First-principles data

- Zn3Si [Cmmm], on the lattice of Cu3Si: HSE06 computed band gap 0.00 eV
- tetragonal LuNbO₄ (lutetium niobate) [P4/nbm]: HSE06 computed band gap 5.27 eV
- trigonal Cd₂KCsP₂ [P3̄m1]: PBEsol computed band gap 0.34 eV
- Sc3HgGa2 [P4/mmm]: HSE06 computed band gap 0.00 eV
- tetragonal Cu₂RhHf₃ [P4/mmm]: vdW-DF-cx computed band gap 0.00 eV
- monoclinic Al₄AgMg [C2/m], +1.6% biaxial strain in the (001) plane: vdW-DF computed band gap 0.00 eV
- Ga2Al3N5 [R3m], -2.4% biaxial strain in the (0001) plane: GW (G0W0 from r2SCAN) computed band gap 4.24 eV; vs lab value: Ga2Al3N5 (alloy, P63mc): band gap 5.0 eV (film, 10 K, band-edge photoluminescence peak)
- orthorhombic Al₂InB₂N₅ [Imm2], -3% uniaxial strain along [001]: HSE06 computed band gap 3.59 eV
- rhombohedral SnInPdBa [R3m]: AM05 computed band gap 0.00 eV
- orthorhombic TaBe [Cmcm], on the lattice of BeZr: PBEsol computed band gap 0.00 eV
- orthorhombic TiAg [Cmme], on the lattice of MgTi: HSE06 computed band gap 0.00 eV
- zinc-blende ZnTe, +1.5% uniaxial strain along [111], other dimensions held: rMS-RPBEl computed band gap 1.25 eV; vs lab value: unstrained ZnTe (sphalerite, F-43m): band gap 2.25 eV (at Γ)
- tetragonal ordered Sc₀.₅Ga₀.₅N [P4/nmm], on the lattice of ScAlN2: PBEsol computed band gap 0.21 eV
- orthorhombic InBiS₃ [Cmc2₁]: SCAN+rVV10 computed band gap 1.80 eV; vs lab value: InBiS3 (Pnma): band gap 1.3 eV (film, 500 nm, optical absorption)
- orthorhombic ordered Mg₀.₇₅Zn₀.₂₅Se [Amm2]: HSE12s computed band gap 3.27 eV
- monoclinic YNbO₄ (yttrium niobate) [P2/c], +1.2% uniaxial strain along [100]: revTPSS computed band gap 3.60 eV; vs lab value: unstrained YNbO4 (C2/c): optical gap 4.4 eV (luminescence excitation spectrum)
- tetragonal CdAs₂ (cadmium diarsenide) [I4₁22]: GLLB-SC computed band gap 0.51 eV; vs lab value: band gap 1.0 eV (approximate value, crystalline)
- rhombohedral Ga₂Tl₂S₃Se [R3m]: HSE06+D3(BJ) computed band gap 0.80 eV
- CaMgSi2P4 [I-4]: HSE06 computed band gap 2.00 eV
- monoclinic SnPb₂MgS₄ [C2/m], at 3 GPa: LDA (VWN) computed band gap 0.20 eV
- orthorhombic Au₃SF₂ [Immm]: vdW-DF2 computed band gap 0.00 eV
- AlB3P3As [Pm]: HSE06 computed band gap 0.98 eV
- orthorhombic NbCs₃O₂S₂ [Imm2]: PBE0-1/3 computed band gap 5.31 eV
- orthorhombic TaSi [Pnma], -1% uniaxial strain along [001]: HSE06 computed band gap 0.00 eV